keatite (SiO2): calculated and measured properties

### Lattice constant a
| source | value | notes |
|---|---|---|
| HSE06 | 7.497 Å | calculated |
| r2SCAN | 7.517 Å | calculated |
| PBEsol | 7.534 Å | calculated |
| measured | 7.464 Å | - |

### Lattice constant c
| source | value | notes |
|---|---|---|
| r2SCAN | 8.855 Å | calculated |
| HSE06 | 9.093 Å | calculated |
| PBEsol | 9.094 Å | calculated |
| measured | 8.6 Å | keatite |
| measured | 8.604 Å | keatite, tetragonal |

### Volume
| source | value | notes |
|---|---|---|
| r2SCAN+rVV10 | 13.09 Å³/atom | calculated |
| PET-OMat-S (machine-learned potential) | 14.53 Å³/atom | calculated |
| r2SCAN | 13.6 Å³/atom | calculated |
| MACE-MPA-0 (machine-learned potential) | 14.5 Å³/atom | calculated |
| CHGNet 0.3.0 (machine-learned potential) | 14.7 Å³/atom | calculated |
| non-SCC DFTB (tight binding) | 13.41 Å³/atom | calculated |
| SevenNet-l3i5 (machine-learned potential) | 14.55 Å³/atom | calculated |
| PBEsol | 14.34 Å³/atom | calculated |
| PBE0 | 14.18 Å³/atom | calculated |
| Tersoff (force field) | 14.7 Å³/atom | calculated |
| Vashishta (force field) | 13.64 Å³/atom | calculated |
| measured | 13.22 Å³/atom | 293 K, diffraction |
| measured | 13.34 Å³/atom | diffraction |